Computed values

rev-vdW-DF2 gives Ti2Sn3S10 (C2/m) (+2.25% uniaxial strain along [010]) an energy relative to the unstrained structure of 3.933 meV atom⁻¹ and a stress along the uniaxial loading direction (positive for tension) of 2.517 GPa.

DFT (r2SCAN) predicts that In3PAs2 (P3m1, No. 156) has an E_form of -0.38 eV/atom.

r2SCAN+D4 gives zinc-blende GaSb (F-43m) a cell volume per atom of 28.5 A^3/atom.

HSE06@PBE predicts that Ag2SnBr6 (Fm-3m, No. 225) has a computed lowest direct band-gap energy E_dir of 1.616 eV.

DFT (PBEsol) gives BaGeO3 (Amm2, No. 38) a cell volume per atom of 13.9 A^3/atom.

vdW-DF-cx predicts that ordered In0.5Ga0.5N (P3m1, No. 156) has a cell volume per atom of 13.8 A^3/atom.

DFT (PBEsol) gives MnTe (I-4m2, No. 119) a computed energy gap of 1.03 eV. In experiments on MnTe (NiAs type, P63/mmc), the optical gap is 1.3 eV (approximate value).

GLLB-SC gives Ge3HfO8 (Immm) (-1.5% uniaxial strain along [010]) an electron band mass of 0.32 m_0.

DFT (PBE) gives HfNF (P-1) (+2% biaxial strain in the (001) plane) a computed energy gap of 2.84 eV.

EAM (force field) predicts that TiTaW2Co12 (Amm2, No. 38) ((001) plane strained biaxially by +1.5%) has a cell volume per atom of 12.6 A^3/atom.

PET-OMat-S (machine-learned potential) gives Ta2NbN3 (P3m1, No. 156) an E_form of -0.75 eV/atom.

DFT (PBEsol) predicts that Ni2GeNb (Pmmn, No. 59) has a density of states N(E) averaged over approximately EF ± 0.2 eV of 0.893 states/eV per atom.

DFT (PBEsol) predicts that ordered Sn0.25Si0.75C (P-43m, No. 215) ((111) plane strained biaxially by +0.5%) has a static dielectric constant κ of 11.7.

HSE06@PBE predicts that M'-YTaO4 has a computed lowest direct band-gap energy E_dir of 6.372 eV. Measurements on YTaO4 (C2/c) find an optical gap of 5.0 eV (single crystal, absorption edge from Tauc plots of polarized transmittance).

DFT (r2SCAN) predicts that cubic SrRuO3 has a density of states N(E) averaged over approximately EF ± 0.2 eV of 0.225 states/eV per atom, a spin polarisation near the Fermi level of -62.93 % and a largest single-site spin moment (m_max) of 1.489 μ_B. As measured, SrRuO3 (Pnma) has an ordered moment of 1.4 μB (for Ru, neutron powder diffraction).

PET-OMAD-S (machine-learned potential) gives Al3PAs2 (Imm2, No. 44) (constrained to the Ga3PAs2 lattice) a frequency of the lowest Γ-point optical mode (negative values denote imaginary frequencies) of 85.55 cm^-1.

AM05 predicts that ordered Sb0.5P1.5AsGa2 (R3m, No. 160) has a density of states N(E) averaged over approximately EF ± 0.2 eV of 0.226 states/eV per atom.

rev-vdW-DF2 predicts that PbZnSiSe4 (I-4, No. 82) (remark: doubtful: it includes the strain energy of another functional's geometry) has an E_form of -0.39 eV/atom.

DFT (r2SCAN) predicts that Rh3Ge2Se2 (R-3m) has a single-crystal elastic constant C33 of 220.1 GPa, a single-crystal elastic constant C44 of 54.12 GPa, a Voigt-Reuss-Hill Poisson ratio ν_VRH of 0.291, a longitudinal acoustic velocity (polycrystalline average) of 4.804 km s⁻¹, a S-wave velocity of the polycrystalline material of 2.608 km s⁻¹ and a Debye temperature from elastic wave velocities of 336.6 K.

MACE-MPA-0 (machine-learned potential) predicts that Hf2Zr2GeO10 (R-3m) has an E_form of -3.08 eV/atom.

DFT (PBEsol) predicts that anti-La2O3-type Mg3Sb2 ((10-10) plane strained biaxially by -3%) has a cell parameter along the c axis of 6.969 Å, a theoretical density of 4.203 g/cc, a mean nearest-neighbour (NN) spacing of 2.845 Å, a min. Sb–1NN distance of 2.807 Å, a longest Sb bond length in the first coordination shell of 3.159 Å and a strain component in the direction normal to (10-10) of 2.923 %. Measurements on unstrained Mg3Sb2 (P-3m1) find a density of 3.99 g/cm³. Measurements on unstrained Mg3Sb2 (trigonal, CaAl2Si2-type, P-3m1) find a = 4.562, c = 7.229 Å (299.45 K, synchrotron powder XRD).

DFT (PBE) predicts that monoclinic Li2TiO3 ((100) plane strained biaxially by -1%) has a longest O bond length in the first coordination shell of 2.215 Å and a strain component in the direction normal to (100) of 0.694 %.

DFT (PBE) predicts that TiTaO4 (Cmc21, No. 36) has a lattice constant a of 3.695 Å, a b-axis length of 16.07 Å, a cell parameter along the c axis of 5.138 Å, a theoretical density of 6.373 g/cc, a mean nearest-neighbour (NN) spacing of 1.939 Å and a shortest interatomic distance involving Ti of 1.997 Å.

DFT (PBEsol) gives ordered RuGe0.5Si0.5 (P21, No. 4) (pressure: 4.5 GPa) a cell volume per atom of 13.2 A^3/atom.